Calculated properties

Crystal	Symmetry	Case	Functional	Remark	Calculated band gap [eV]	expt.
NbRu3O8	C2/m	+2% biaxial strain in the (001) plane	r²SCAN	-	0.00	-
Fe2Mo	P63/mmc	-	LDA	-	0.00	-
Mn2 Ta4 V1 W1	P4/mmm	(001) in-plane biaxial strain of +3%	PBEsol	-	0.00	-
vacancy-ordered double perovskite cesium hexabromoplatinate	Fm-3m	-	HSE06	-	2.36	optical gap 1.88 eV (powder)
Co1 Pt4 Rh1	Cmmm	-	AM05	-	0.00	-
MnNi5	P-62m	-0.75% biaxial strain in the (0001) plane	HSE12s	-	0.00	-
ZrSPo	Pnma	+1% uniaxial strain along [100]	r2SCAN+D3(BJ)	-	0.00	-
Cu1 In1 Ni1 Pd1	Pmmm	-	HSE06	-	0.00	-
dimanganese nitride	Pbcn	non-spin-polarized	optPBE-vdW	-	0.00	-
mercurous azide	P2$_{1}$/c	external pressure of 1.5 GPa	HSE06+D3	-	3.25	-
Ag2 Ge1 S2 Te1	Imm2	sheared by +3% between the [001] and [100] axes	MS1	-	0.34	-
zinc-blende magnesium telluride	-	(110) in-plane biaxial strain of +0.5%	GW (G0W0 from PBE)	-	3.64	unstrained MgTe (F-43m): band gap 3.6 eV
Mg2HgSe2Te	Cmc21	-	HSE06	-	2.17	-
SrS3	Aea2	-2.4% biaxial strain in the (001) plane	r²SCAN	-	1.41	-
boron nitride	R3m	-	HSE06	-	6.58	BN (phase not stated): band gap 6.4 eV (300 K, indirect)
C1 Ge4 Si7	P3m1	(0001) in-plane biaxial strain of +0.75%	HSE06	-	0.00	-
ordered Ta$_{2}$V$_{3}$Ge$_{0.5}$Si$_{0.5}$	P-3m1	-	MS2	-	0.00	-
Ni3 Ru5	Im-3m	-	HSE06	-	0.00	-
ordered Cs$_{2}$Zn$_{0.5}$Cd$_{0.5}$SbH	Pm	+1% uniaxial deformation along [001]	HSE06	-	1.87	-
ordered Cs$_{0.5}$Rb$_{0.25}$K$_{0.25}$CdP	C2/m	+2% biaxial (010) strain at constant perpendicular cell length	PBEsol	doubtful: the gap is so narrow that the bands may be crossed or inverted	0.14	-
Br6 Cs2 Pd1 Zn1	I4/mmm	-	HSE06	-	2.54	-
At1 Cl2 I1	P-1	external pressure of 1.5 GPa	rVV10	doubtful: the gap is so narrow that the bands may be crossed or inverted	0.06	-
C1 N1 Nb1 Y1	P-6m2	-	TPSS	-	0.00	-
Cu6 Nb1 Ti5	Immm	-	HSE06	-	0.00	-